First-principles data

Calculations on BaH2 (Fm-3m) with HSEsol yield a volume of 20.4 A^3/atom. Measurements on BaH2 (Pnma) find a volume of 18.54 Å³/atom (diffraction).